PBE run on Sr3Ru2O7 in I4/mmm, +2% uniaxial strain along [100] finished: unit-cell edge length c = 20.34 Å, ρ_calc = 5.877 g cm⁻³, mean nearest-neighbour distance = 2.136 Å, minimum distance from Sr to its nearest neighbors = 2.444 Å, maximum first-shell bond length around strontium = 2.843 Å, mean ε_trans = -0.392 % [lab value: unstrained Sr3Ru2O7 (I4/mmm): a = 3.89, c = 20.552 Å (diffraction)]
PBE run on α-zirconium, (101̄0) plane strained biaxially by +3% finished: unit-cell edge length c = 5.327 Å, ρ_calc = 6.269 g cm⁻³, mean nearest-neighbour distance = 3.193 Å, minimum distance from Zr to its nearest neighbors = 3.193 Å, maximum first-shell bond length around zirconium = 3.330 Å, out-of-plane strain ε⊥ for the (101̄0) orientation = -2.699 % [lab value: unstrained Zr (hcp, P63/mmc): a = 3.23, c = 5.15 Å (polycrystal, 97.6% purity, textured); unstrained Zr (hexagonal, P63/mmc): density = 6.49 g/cm³]
PBE run on layered hexagonal AlN in P63/mmc, +0.75% biaxial strain in the (10-10) plane finished: unit-cell edge length c = 4.218 Å, ρ_calc = 3.390 g cm⁻³, mean nearest-neighbour distance = 1.912 Å, minimum distance from N to its nearest neighbors = 1.912 Å, maximum first-shell bond length around nitrogen = 2.109 Å, out-of-plane strain ε⊥ for the (101̄0) orientation = -0.667 % [lab value: unstrained AlN (P63mc): density = 3.3 g/cm³ (ceramic, AlN > 97%)]
PBE run on Ti₆ZrN₇ in R3̄m, uniaxially strained by +1.5% along [11̄00] finished: unit-cell edge length c = 51.94 Å, ρ_calc = 5.641 g cm⁻³, mean nearest-neighbour distance = 2.140 Å, minimum distance from Zr to its nearest neighbors = 2.253 Å, maximum first-shell bond length around zirconium = 2.263 Å, mean ε_trans = -0.363 %
PBEsol run on hexagonal La2O3 in P-3m1, +0.75% biaxial strain in the (10-10) plane finished: unit-cell edge length c = 6.081 Å, ρ_calc = 6.744 g cm⁻³, mean nearest-neighbour distance = 2.411 Å, minimum distance from La to its nearest neighbors = 2.348 Å, maximum first-shell bond length around lanthanum = 2.724 Å, out-of-plane strain ε⊥ for the (101̄0) orientation = -0.834 % [lab value: unstrained La2O3 (D5_2 type, P-3m1): a = 3.94, c = 6.14 Å; unstrained La2O3 (hexagonal, P-3m1): density = 6.51 g/cm³ (X-ray)]
PBE run on TaMoIn6 in P4/mmm, +0.5% biaxial strain in the (100) plane finished: unit-cell edge length c = 9.438 Å, ρ_calc = 9.503 g cm⁻³, mean nearest-neighbour distance = 2.990 Å, minimum distance from Ta to its nearest neighbors = 2.990 Å, maximum first-shell bond length around tantalum = 3.204 Å, out-of-plane strain ε⊥ for the (100) orientation = -0.480 %
PBE run on Na₃AsP₂H₁₈ in P3̄m1, (101̄0) plane strained biaxially by +0.75% finished: unit-cell edge length c = 6.135 Å, ρ_calc = 1.657 g cm⁻³, mean nearest-neighbour distance = 1.658 Å, minimum distance from As to its nearest neighbors = 1.634 Å, maximum first-shell bond length around arsenic = 1.634 Å
LDA run on Lu2GaScO6 in P-6m2, +1.5% uniaxial strain along [1-100] finished: unit-cell edge length c = 11.72 Å, ρ_calc = 7.637 g cm⁻³, mean nearest-neighbour distance = 2.012 Å, minimum distance from Ga to its nearest neighbors = 1.868 Å, maximum first-shell bond length around gallium = 2.011 Å, mean ε_trans = -0.512 %
PBEsol run on tantalum monophosphide in I4₁md, uniaxially strained by -3% along [100] finished: unit-cell edge length c = 11.40 Å, ρ_calc = 11.46 g cm⁻³, mean nearest-neighbour distance = 2.505 Å, minimum distance from Ta to its nearest neighbors = 2.499 Å, maximum first-shell bond length around tantalum = 2.519 Å, mean ε_trans = 1.060 % [lab value: unstrained TaP (non-centrosymmetric tetragonal, I41md): c = 11.33 Å (single crystal, 300 K, single-crystal X-ray diffraction); unstrained TaP (tetragonal, I41md): density = 11.15 g/cm³ (theoretical density)]
PBEsol run on SnTiBa₂O₆ in P4/mmm, (100) plane strained biaxially by +1% finished: unit-cell edge length c = 4.108 Å, ρ_calc = 6.609 g cm⁻³, mean nearest-neighbour distance = 2.169 Å, minimum distance from O to its nearest neighbors = 1.967 Å, maximum first-shell bond length around oxygen = 2.086 Å, out-of-plane strain ε⊥ for the (100) orientation = -0.591 %
PBE+D3(BJ) run on LiSbO₂ in P3m1, at 4 GPa (remark: doubtful) finished: unit-cell edge length c = 4.446 Å, minimum distance from Sb to its nearest neighbors = 2.013 Å, maximum first-shell bond length around antimony = 2.013 Å
PBE run on InBPAs in P3m1 (remark: doubtful) finished: unit-cell edge length c = 25.27 Å
PBEsol run on ZrO2 in P42/nmc, +0.8% uniaxial strain along [100] finished: unit-cell edge length c = 5.173 Å, ρ_calc = 6.129 g cm⁻³, mean nearest-neighbour distance = 2.076 Å, minimum distance from Zr to its nearest neighbors = 2.073 Å, maximum first-shell bond length around zirconium = 2.084 Å, mean ε_trans = -0.264 % [lab value: unstrained ZrO2 (tetragonal, P42/nmc): a = 3.653, c = 5.293 Å (phase stable at 1170-2370 C), density = 6.1 g/cm³]
r2SCAN run on MoSi2-type AlAu₂ (remark: doubtful) finished: unit-cell edge length c = 8.835 Å
PBEsol run on SrZrPd2Bi2 in R3m, -1% uniaxial strain along [1-100] finished: unit-cell edge length c = 24.02 Å, ρ_calc = 9.050 g cm⁻³, mean nearest-neighbour distance = 2.757 Å, minimum distance from Pd to its nearest neighbors = 2.609 Å, maximum first-shell bond length around palladium = 3.141 Å, mean ε_trans = 0.385 %
PBEsol run on reidite (zirconium orthosilicate), (100) plane strained biaxially by -2% finished: unit-cell edge length c = 10.25 Å, ρ_calc = 5.306 g cm⁻³, mean nearest-neighbour distance = 1.734 Å, minimum distance from O to its nearest neighbors = 1.650 Å, maximum first-shell bond length around oxygen = 1.657 Å, out-of-plane strain ε⊥ for the (100) orientation = 1.679 % [lab value: ZrSiO4 (scheelite-type, I41/a): a = 4.73, c = 10.48 Å (high-pressure phase); unstrained ZrSiO4 (scheelite type, I41/a): density = 5.19 g/cm³]
PBEsol run on hcp Cd in P63/mmc, +0.75% uniaxial strain along [11-20] finished: unit-cell edge length c = 5.279 Å, ρ_calc = 8.963 g cm⁻³, mean nearest-neighbour distance = 3.010 Å, minimum distance from Cd to its nearest neighbors = 3.010 Å, maximum first-shell bond length around cadmium = 3.170 Å, mean ε_trans = -0.250 % [lab value: unstrained Cd (P63/mmc): a = 2.979, c = 5.618 Å (diffraction); unstrained Cd (distorted hexagonal, P63/mmc): density = 8.65 g/cm³]
PBE run on zinc germanium dinitride in P3m1, (101̄0) plane strained biaxially by +1.6% finished: unit-cell edge length c = 5.445 Å, ρ_calc = 5.629 g cm⁻³, mean nearest-neighbour distance = 1.898 Å, minimum distance from Zn to its nearest neighbors = 1.996 Å, maximum first-shell bond length around zinc = 2.163 Å, out-of-plane strain ε⊥ for the (101̄0) orientation = -1.064 %
PBEsol run on β-trisilicon tetranitride, (101̄0) plane strained biaxially by -1% finished: unit-cell edge length c = 2.882 Å, ρ_calc = 3.217 g cm⁻³, mean nearest-neighbour distance = 1.729 Å, minimum distance from N to its nearest neighbors = 1.728 Å, maximum first-shell bond length around nitrogen = 1.740 Å, out-of-plane strain ε⊥ for the (101̄0) orientation = 0.742 % [lab value: unstrained Si3N4 (β, P63/m): a = 7.607, c = 2.911 Å, density = 3.187 g/cm³ (theoretical density from lattice)]
PBE+D3(BJ) run on ReTaW₂S₈ in P6̄m2, uniaxially strained by +2% along [112̄0] finished: unit-cell edge length c = 23.84 Å, ρ_calc = 7.660 g cm⁻³, mean nearest-neighbour distance = 2.410 Å, minimum distance from W to its nearest neighbors = 2.409 Å, maximum first-shell bond length around tungsten = 2.431 Å, mean ε_trans = -0.429 %
PBEsol run on MnBaSb₂ in I4/mmm, (100) plane strained biaxially by +1.2% finished: unit-cell edge length c = 24.29 Å, ρ_calc = 6.200 g cm⁻³, mean nearest-neighbour distance = 3.000 Å, minimum distance from Mn to its nearest neighbors = 2.688 Å, maximum first-shell bond length around manganese = 2.698 Å, out-of-plane strain ε⊥ for the (100) orientation = -0.907 % [lab value: unstrained MnBaSb2 (D023, I4/mmm): a = 4.53, c = 24.34 Å]
PBEsol run on Ta₅P₆ in P6₃/mcm, (101̄0) plane strained biaxially by +0.75% finished: unit-cell edge length c = 11.70 Å, ρ_calc = 9.996 g cm⁻³, mean nearest-neighbour distance = 2.488 Å, minimum distance from Ta to its nearest neighbors = 2.486 Å, maximum first-shell bond length around tantalum = 2.584 Å, out-of-plane strain ε⊥ for the (101̄0) orientation = -0.562 %
PBEsol run on InSc₆N₇ in R3̄m, uniaxially strained by -2% along [112̄0] finished: unit-cell edge length c = 54.57 Å, ρ_calc = 5.086 g cm⁻³, mean nearest-neighbour distance = 2.224 Å, minimum distance from N to its nearest neighbors = 2.205 Å, maximum first-shell bond length around nitrogen = 2.314 Å, mean ε_trans = 0.417 %
PBEsol run on Ir₃NdB₂ in P6/mmm, uniaxially strained by -1.2% along [112̄0] (remark: doubtful: the cell may not be fully relaxed) finished: unit-cell edge length c = 2.924 Å, ρ_calc = 15.54 g cm⁻³, mean nearest-neighbour distance = 2.303 Å, minimum distance from B to its nearest neighbors = 2.177 Å, maximum first-shell bond length around boron = 2.183 Å, mean ε_trans = 0.347 %